Simulation summary

compound; space group; method; remark; result; experiment
fct FePt; -; MEAM (force field); -; V/N 13 Å3/atom; volume = 13.80 Å³/atom (diffraction)
Nb2MoO6; P4_2/mnm; PET-OMat-S (machine-learned potential); doubtful: it relaxed to a cell whose proportions differ from the given one's by over 8%; compression modulus 189 GPa; -